DFT results

monoclinic BiAs$_{3}$Se$_{6}$ (100) surface in P2$_{1}$/m, monoclinic, 21.9 Å thick by HISS → calculated lowest direct band-gap energy E$_{dir}$ 1.107 eV
cubic CoMoNb$_{2}$ (110) surface in Fm$\bar{3}$m, cubic, 8.8 Å thick by optPBE-vdW (remark: doubtful: it includes the strain energy of another functional's geometry) → surface energy γ 2.37 J/m²
monoclinic WSSe in Pm, monoclinic, 2D form, N = 2 layers by GLLB-SC → m$_{h}$* (harmonic average over directions) 1.162 mₑ
monoclinic PtSnZrS$_{6}$ in Cm, monoclinic by rev-vdW-DF2 → V/N 21.2 Å3/atom
cubic CaSiO$_{3}$ perovskite, Co replacing Ca, dopant: Co, 25% by PBEsol+U → total spin moment m$_{s}$ of the cell 3 Bohr magnetons
Sr5Zn6 in Cmmm by r2SCAN+SOC → N(E) within ~0.4 eV of E$_{F}$ 0.800 states/eV per atom
NbIrCo4 in F-43m by PBEsol+DMFT → highest long-lived on-site d-electron moment in the paramagnetic (PM) phase 0.619 Bohr magnetons, largest instantaneous d-electron local moment 1.740 Bohr magnetons
RuFeAl2 in Fm-3m, (110) surface, 4.1 Å film by PBEsol+SOC → magnetic moment per atom 0.70 μB/atom
Ag6InGa8 in R-3, neutral Ag-on-Ga antisite (9-fold site), 30-atom cell by HSE06 (remark: doubtful) → N(E) within ~0.4 eV of E$_{F}$ 0.246 states/eV per atom
trigonal In$_{3}$Cu$_{8}$Ag in P3m1, trigonal, neutral vacancy on the Cu sublattice (site 2 of 4), 36-atom supercell, elemental reference states by r2SCAN+D4 (remark: doubtful: it includes the strain energy of another functional's geometry) → E$_{form}$ 0.70 eV
Na$_{2}$KSb, (110)-oriented film, thickness ≈ 8 Å, Ag substituted for the outermost Na by HSE06 → calculated bandgap 0.00 eV
AlFe$_{2}$B$_{2}$ MAB phase by rMS-RPBEl → N(E) within ~0.4 eV of E$_{F}$ 0.252 states/eV per atom, degree of spin polarisation around E$_{F}$ 10.15 %, maximum site-projected spin moment 1.491 Bohr magnetons; vs experiment: ordered moment 1.3 μB (for Fe, 8 K, neutron powder diffraction)
MgLa2N2 in I4/mmm, (110) surface, 10.6 Å film by MS0 → WF 2.22 eV
Y3Pt2Ni in P21/m, (010) surface, 8.7 Å film by HSE06 → N(E) within ~0.2 eV of E$_{F}$ 0.481 states/eV per atom
Y6PAs5 in C2/m by HISS → N(E) within ~0.4 eV of E$_{F}$ 0.042 states/eV per atom
CaPdNi2 in R-3m, neutral Pd vacancy (6-fold site), 36-atom cell by r2SCAN → average outward displacement of the defect's nearest neighbors 0.021 Å, maximum host-atom displacement Δr$_{max}$ 0.052 Å
trigonal Ga$_{4}$SrBaO$_{8}$ in P$\bar{3}$1m, trigonal, neutral Ba self-interstitial, cell size N$_{atoms}$ = 42 by HSE06 → calculated largest eigenvalue gap in the neighborhood of the Fermi level 4.016 eV, calculated electronic gap between occupied and empty levels 0.000 eV
monoclinic SnCsFBr$_{2}$ (010) surface in P2$_{1}$/m, monoclinic, 13.1 Å thick by PBEsol (remark: doubtful: the cells may differ in a second way, such as a distortion that only some of them made, so their differences needn't come from the stated change) → electron affinity (EA) 2.52 eV
tetragonal CeMg$_{2}$Si$_{2}$ in P4/mmm, tetragonal, Sr replacing Ce, dopant: Sr, 16.7% by PBEsol → maximum site-projected spin moment 0.634 Bohr magnetons
HfZr3TiN5 in I4mm, S substituting for N (next to 4 Hf and 2 Zr), 1 in 25 by LDA → N(E) within ~0.4 eV of E$_{F}$ 0.380 states/eV per atom
Ga7AlTe4Se4 in P3m1, Pb substituting for Ga (site 5 of 7), 1 in 21 by optB86b-vdW (remark: doubtful) → total spin moment m$_{s}$ of the cell 0.250 Bohr magnetons, maximum site-projected spin moment 0.031 Bohr magnetons
Ru2Co7Cu7 in P3m1 by PBEsol → enthalpy of formation 0.13 eV atom⁻¹
trigonal Al$_{3}$Ni$_{2}$Pt (10$\bar{1}$0) surface in P$\bar{3}$m1, trigonal, 3.6 Å thick by HSE06 (remark: doubtful: it includes the strain energy of another functional's geometry) → surface energy γ 1.98 J/m²
orthorhombic AlZn$_{5}$Cu$_{6}$ (010) surface in Cmmm, orthorhombic, 12.6 Å thick by r2SCAN → N(E) within ~0.2 eV of E$_{F}$ 0.283 states/eV per atom